Computed values

Q: What does PBE+D3(BJ) give for a two-dimensional crystal of HfSnS4 (space group C2/m) (1 layer)?
A: The cleaving energy is 0.34 J/m^2.

Q: What does r2SCAN+D3(BJ) give for a two-dimensional crystal of ThTe3 (space group P21/m) (2 layers)?
A: The CBM effective mass is 0.29 m0.

Task: estimate the HSE06 hybrid DFT result for a sheet of As2S3 (space group P21/c) (2 layers).
Answer: calculated bandgap 2.60 eV
In the lab, bulk As2S3 (monoclinic, P21/c) shows a band gap of 2.5 eV.

Task: estimate the GGA-PBEsol result for HfTiN (010) (space group Cmmm) (11.2 Å film).
Answer: density of electronic states g(E) within roughly 0.2 eV on either side of the Fermi level 0.817 states/eV per atom

Task: estimate the GGA-PBE result for Si-site Ge (Ge_Si) in TaSiAs (space group P4/nmm) (1 in 8).
Answer: density of electronic states g(E) within roughly 0.4 eV on either side of the Fermi level 0.244 states/eV per atom

Task: estimate the HSE06 hybrid DFT result for Ag2Cr3S6Te (space group P-62m).
Answer: net spin moment 0.33 Bohr magnetons per atom

Q: What does MEAM (force field) give for Co2Cu (space group P-3m1)?
A: The elastic tensor component C44 is 58.87 GPa, the Poisson's ratio from the Hill-averaged bulk and shear moduli is 0.338, the longitudinal wave speed c_L in a polycrystal is 5.705 km s⁻¹, the transverse acoustic velocity v_T in polycrystalline form is 2.823 km s⁻¹ and the θ_D^el is 419.3 K.

Q: What does r2SCAN meta-GGA give for Pd-site Li (Li_Pd) (4-fold site) in LaPd2Sb2 (space group P4/nmm) (25% Li)?
A: The lattice parameter a is 4.594 angstrom, the lattice constant c is 10.94 angstrom, the average distance from the dopant site to its 4 nearest neighbors is 2.715 angstrom and the volume change per atom is 0.512 %.

Task: estimate the DFT-LDA result for a neutral S monovacancy (V_S) (next to 2 Mo and 1 Re) in a sheet of MoReS4 (36-atom cell).
Answer: thickness d from the bottommost to the topmost atom 3.307 angstrom, average displacement of first-nearest-neighbor atoms away from the defect site 0.097 angstrom and largest displacement magnitude among host-lattice atoms 0.288 angstrom

Q: What does GGA-PBEsol give for the (110) surface of NbNO (space group I41md) (8.4 Å film) (remark: doubtful: it includes the strain energy of another functional's geometry)?
A: The surface energy σ is 1.36 J/m^2.

Q: What does DFT-LDA give for a two-dimensional crystal of BN (space group P-6m2) (1 layer)?
A: The CBM effective mass is 0.92 m0.

Task: estimate the r2SCAN meta-GGA result for beta-Si3N4 (0001) (4.4 Å film) (remark: doubtful: it includes the strain energy of another functional's geometry).
Answer: surface energy σ 3.19 J/m^2
Measurements on Si3N4 (phase not stated) find a mean surface energy of 1.8 J/m² (powder, clean, not oxidised).

Q: What does HSE06@PBE give for a two-dimensional crystal of Al2TeSe (remark: doubtful)?
A: The E_vac − E_VBM is 5.72 eV.

Q: What does r2SCAN meta-GGA give for Pb9Cd3Se4S2Te6 (space group C2/m)?
A: The reciprocal of the direction-averaged inverse hole effective mass is 0.320 m0 and the mixing energy relative to Pb3CdSe2Te2 and Pb3CdS2Te2 in the R-3m structure is 1.732 meV atom⁻¹.

Q: What does DFT-LDA give for the (001) surface of α-ZrSi (space group Pnma) (10.6 Å film) (remark: doubtful: it includes the strain energy of another functional's geometry)?
A: The surface energy σ is 2.62 J/m^2.

Task: estimate the GFN1-xTB (tight binding) result for P substituting for S (site 1 of 2) in Mo4S2Se5Te (space group P3m1) (1 in 6) (remark: doubtful: it relaxed to a cell whose proportions differ from the given one's by over 8%).
Answer: calculated occupied-unoccupied gap 0.000 eV

Task: estimate the GGA-PBEsol result for SiCO4 (space group C2221).
Answer: static dielectric constant ε_0 5.2

Q: What does HSE06 hybrid DFT give for a two-dimensional crystal of BiSbTe3?
A: The conduction band minimum below the vacuum level is 4.44 eV.

Q: What does SCAN give for a two-dimensional crystal of MgSnGe2O4 (remark: doubtful)?
A: The E_vac − E_VBM is 5.49 eV.

Task: estimate the GGA-PBE result for a two-dimensional crystal of 3R-MoSSe (space group R3m) (3 layers) (remark: doubtful: the gap is so narrow that the bands may be crossed or inverted).
Answer: calculated bandgap 0.05 eV
As measured, MoSSe (P3m1) has a band gap of 1.96 eV (film, 1 layer, 13 K, scanning tunnelling spectroscopy).

Task: estimate the GGA-PBEsol result for a (111)-oriented film of Rh (about 11 Å thick).
Answer: density of electronic states g(E) within roughly 0.2 eV on either side of the Fermi level 1.518 states/eV per atom

Q: What does PBE+D3(BJ) give for InGa5Te6 (space group Cm) (remark: doubtful: the gap is so narrow that the bands may be crossed or inverted)?
A: The calculated direct band gap is 0.333 eV.

Task: estimate the GGA-PBE result for LaCu2Si2 (100) (space group I4/mmm) (8.2 Å film).
Answer: work function φ 3.86 eV

Q: What does GGA-PBEsol give for the (100) surface of T′-La2CuO4 (space group I4/mmm) (9.9 Å film)?
A: The calculated bandgap is 0.00 eV.